Calculated properties

At the LAK level, the niobium titanium silicide NbTiSi₄ (Amm2, #38) shows a volume of 15 A^3/atom.

According to GGA-PBEsol, Al3GaN2AsSb (Pmm2) has a volume of 18 A^3/atom.

According to HISS+SOC, the niobium aluminum nitride NbAlN₂ (P3m1, #156) has a volume of 12 A^3/atom.

At the MACE-MPA-0 (machine-learned potential) level, cobalt monosilicide (Pnma, #62) (+1.2% biaxial strain in the (001) plane) shows a volume of 12 A^3/atom.

According to PET-OMAD-S (machine-learned potential), B3As2Sb (I-4m2) (-1% biaxial strain in the (001) plane) has a volume of 15 A^3/atom.

At the TPSS level, the zinc lead telluride Zn₃PbTe₄ (P4̄3m, #215) shows a volume of 33 A^3/atom.

At the LDA level, Ti₄AuSiC₂ (P6̄m2, #187) shows a volume of 13 A^3/atom.

According to MACE-MPA-0 (machine-learned potential), Ga₄AlBN₆ (R3, #146) (-1% uniaxial strain along [0001]) has a volume of 10 A^3/atom.

According to LDA, the calcium nickel fluoride CaNiF₆ (R3̄, #148) (+1.5% uniaxial strain along [1-100]) has a volume of 11 A^3/atom.

According to SevenNet-l3i5 (machine-learned potential), the Mo-Pt-Ag compound MoPt₂Ag (P4/mmm, #123) has a volume of 16 A^3/atom.

According to PET-OMat-S+D3(BJ) (machine-learned potential), the barium calcium arsenide BaCaAs₂ (P6̄m2, #187) (+1% uniaxial strain along [1-100]) has a volume of 31 A^3/atom.

At the PET-OMAD-S (machine-learned potential) level, the gallium aluminum sulfide GaAlS₃ (R32, #155) shows a volume of 18 A^3/atom.

According to r²SCAN, CdZnSeTe (I2₁2₁2₁, #24) (at 8 GPa) has a volume of 25 A^3/atom.

According to r2SCAN+D3(BJ), HfS₂BrCl (P1, #1) has a volume of 25 A^3/atom.

According to r2SCAN+rVV10+SOC, CsInBr2 (R-3m) has a volume of 41 A^3/atom.

According to MACE-MPA-0 (machine-learned potential), Ga₂Al₂N₃As (Cm, #8) has a volume of 14 A^3/atom.

At the Stillinger-Weber (force field) level, the cadmium mercury zinc telluride CdHg₂Zn₂Te₅ (R3m, #160) shows a volume of 31 A^3/atom.

At the HSE level, the strontium iridium germanide SrIrGe₃ (Fmm2, #42) shows a volume of 20 A^3/atom.

At the GGA-PBEsol level, CuAgMnSiTe4 (I-4) shows a volume of 28 A^3/atom.

According to GGA-PBEsol, the strontium calcium germanide SrCa₃Ge₄ (Cm, #8) (+2% uniaxial strain along [100]) has a volume of 25 A^3/atom.

According to r2SCAN+D3(BJ)-ATM, LaBi₂O₄Br (P4/mmm, #123) has a volume of 18 A^3/atom.

At the PET-OMAD-S (machine-learned potential) level, tellurium (Pm3̄m, #221) (at 3 GPa) shows a volume of 30 A^3/atom. As measured, Te (P3121) at ambient pressure has a volume of 33.99 Å³/atom (diffraction).

At the HSE level, Cu₂HgGeS₃Te (Cm, #8) shows a volume of 22 A^3/atom.

According to MACE-MPA-0 (machine-learned potential), Sc6O (P-31m) (at 1.5 GPa) has a volume of 20 A^3/atom.